## chromium(III) telluride (Cr$_2$Te$_3$) (#163)
DFT-PBE results
volume: 25.3 Å^3/atom
experiment: volume = 24.27 Å³/atom (diffraction)

## IrP3H3 (C2/m)
DFT-r2SCAN results
volume: 12.1 Å^3/atom

## LiLuHgTe$_3$ (#160)
r2SCAN+rVV10 results
volume: 31.7 Å^3/atom

## silicon (Si) (#138)
LAK results
volume: 21.0 Å^3/atom
experiment: Si (Fd-3m): volume = 20.02 Å³/atom (diffraction)

## Mn$_3$Co$_3$B$_2$C (#189)
DFT-r2SCAN results
volume: 9.2 Å^3/atom

## Ra$_3$Al$_2$O$_6$ (#2)
DFT-r2SCAN results
volume: 19.2 Å^3/atom

## NiMn5Ga2O12 (P-1)
DFT-r2SCAN results
volume: 9.6 Å^3/atom

## Li$_3$Ta$_3$Pd$_2$Pt$_4$ (#8)
DFT-r2SCAN results
volume: 15.2 Å^3/atom

## calcium azide (Ca(N$_3$)$_2$) (#70)
r2SCAN+rVV10 results
volume: 12.9 Å^3/atom

## LiMnRe$_3$O$_{12}$ (#1)
r2SCAN+U results
volume: 21.3 Å^3/atom

## aluminum phosphide (AlP) (#39)
r2SCANh results
volume: 21.7 Å^3/atom

## Y2B3C2 (Cmmm)
DFT-r2SCAN results
volume: 12.1 Å^3/atom
experiment: volume = 12.16 Å³/atom (diffraction)

## BaZrS3 (Pm-3m)
r2SCAN+rVV10 results
volume: 25.2 Å^3/atom

## BAsH$_2$ (#156)
DFT-r2SCAN results
volume: 12.9 Å^3/atom

## NaCl-type magnesium selenide
DFT-r2SCAN results
volume: 20.5 Å^3/atom

## Tl$_3$TaTe$_4$ (#217)
r2SCAN+rVV10 results
volume: 35.6 Å^3/atom

## CuMnF6 (P-1)
DFT-PBE results
volume: 12.4 Å^3/atom

## tungsten trifluoride (WF$_3$) (#227)
r2SCAN+U results
volume: 21.5 Å^3/atom

## Sn$_2$OF$_2$ (#12)
HSE06+D3 results
volume: 18.1 Å^3/atom
experiment: volume = 18.87 Å³/atom (diffraction)

## NiThTe3 (Cmcm)
DFT-r2SCAN results
volume: 26.5 Å^3/atom

## Sc$_2$Zr$_3$Sb$_4$ (#193)
DFT-r2SCAN results
volume: 22.4 Å^3/atom

## Zn$_2$GaZr$_2$N$_5$ (#160)
r2SCAN+rVV10 results
volume: 12.0 Å^3/atom

## Na$_3$Co$_2$O$_5$ (#5)
r2SCAN+U results
volume: 9.8 Å^3/atom

## Lu$_4$Pt$_7$Ga$_6$ (#229)
DFT-r2SCAN results
volume: 17.2 Å^3/atom

## hexagonal URu2Sb (P63/mmc, hexagonal)
DFT-PBE results
volume: 19.5 Å^3/atom

## monoclinic AlHAsO4(OH) (Cm, monoclinic)
r2SCAN+rVV10 results
volume: 8.5 Å^3/atom

## Li$_2$MgSiS$_4$ (#31)
DFT-PBE results
volume: 20.5 Å^3/atom

## CdIBr (#156)
DFT-PBE results
volume: 38.2 Å^3/atom

## CsMnVF$_6$ (#74)
DFT-r2SCAN results
volume: 16.5 Å^3/atom

## Li9SbAs2 (P-3m1)
DFT-HSE06 results
volume: 15.2 Å^3/atom

## ScVIr2 (I4/mmm)
DFT-PBE results
volume: 15.5 Å^3/atom

## yttrium(III) telluride (Y$_2$Te$_3$) (#62)
r2SCAN+rVV10 results
volume: 30.2 Å^3/atom